First-principles data

InAl3N4 (11-20) surface (P3m1), t_film = 4.8 Å by HSE06@PBE → valence band maximum below the vacuum level 6.08 eV
InGa2AlO6 (R3), neutral Li at an interstitial site, cell size N_atoms = 40 by LAK → calculated width of the largest electronic gap close to EF 3.601 eV, calculated E_LUMO − E_HOMO 0.000 eV
CsTeO4 (I41/amd) by PBE+D3(BJ) → calculated bandgap 0.00 eV
InAlN2 (Cm), Si substituting for Al (site 2 of 3), 11.1% Si by r2SCAN meta-GGA → length of lattice vector a 12.16 Å, unit-cell parameter b 3.291 Å, lattice parameter c 7.963 Å, mean dopant-site bond length (CN = 4) 1.798 Å, relative change in mean atomic volume -0.174 %
CdGeBr6 (R3), freestanding sheet, 2-layer-thick film by HSE06@PBE → conduction band minimum below the vacuum level 5.21 eV
alpha-Si3N4 by revTPSS (remark: doubtful: it includes the strain energy of another functional's geometry) → formation energy per atom -1.16 eV/atom; vs lab value: formation enthalpy = -828.7 kJ/mol (powder, 298.15 K, fluorine combustion calorimetry)
HfZr2S6 (P-3m1), neutral Hf vacancy, 36-atom cell, from the pure elements by DFT (PBEsol) (remark: doubtful) → defect formation energy 3.56 eV
rutile GeO2 (1 0 0) surface, t_film = 11.2 Å by DFT (PBE) → conduction band minimum below the vacuum level 6.57 eV
Bi4SeS5 (Pm) by r2SCAN+D4 → average volume per atom 26.9 Å³ per atom
GeSb2Se2Te2 (R3m) by rVV10 → length of lattice vector a 4.230 Å, lattice parameter c 40.52 Å
Pt6GaSn (P4/mmm), neutral Sn vacancy, cell size N_atoms = 32 by DFT (PBE) → average DOS within approximately ±0.4 eV of the Fermi level 0.643 states/eV per atom
Hg2AsI (R3m) by r2SCAN+D4 → average DOS within approximately ±0.2 eV of the Fermi level 0.056 states/eV per atom
cotunnite-type SnCl2 (Pnma), In-for-Sn substitution, 1-in-8 replacement by rev-vdW-DF2 → total spin magnetic moment of the cell 0.999 Bohr magnetons, largest local magnetic moment (spin contribution) 0.382 Bohr magnetons
AlTaTe4 (P2/m), freestanding sheet, 2-layer-thick film by DFT-LDA → workfunction 5.25 eV
ε-TaN (10-10) surface (P-62m), t_film = 16.5 Å by DFT (PBEsol) → surface formation energy 3.00 J/m²
InBiSc2Te6 (Pm) by r2SCAN+rVV10 (remark: doubtful: it includes the strain energy of another functional's geometry) → formation energy per atom -0.84 eV/atom
Si2N2O (Cmc21), (010) surface, 8.3 Å film by PBEsol+D3(BJ) → calculated bandgap 3.01 eV
AsSbI6 (R3), freestanding sheet, 2-layer-thick film by PBE+D3(BJ) → valence band maximum below the vacuum level 5.93 eV
YScSiO5 (C2) by r2SCAN meta-GGA → length of lattice vector a 14.02 Å, unit-cell parameter b 6.570 Å, lattice parameter c 10.25 Å, lattice angle β of the conventional cell 121.6 °
Sn3GeS4Se4 (P3m1) by DFT-LDA (remark: doubtful: it includes the strain energy of another functional's geometry) → formation energy per atom -0.35 eV/atom
Ba4Sn2TiRuO12 (I4/mmm) by DFT (PBEsol) → Ba2SnTiO6–Ba2SnRuO6 mixing energy (P4/mmm endmembers as reference) -2.602 meV/atom
TiCo2Hg (Fm-3m) by PET-OMat-S (machine-learned potential) → average volume per atom 14.0 Å³ per atom
HfTiN2 (P-3m1), C-for-N substitution, C doping level: 5.56% by optB88-vdW → average DOS within approximately ±0.4 eV of the Fermi level 0.381 states/eV per atom
HfSnGe2Si2N8 (P1), neutral Ge vacancy (site 1 of 2), supercell size: 28 atoms, reference: pure elements by r2SCAN meta-GGA → defect formation energy 6.46 eV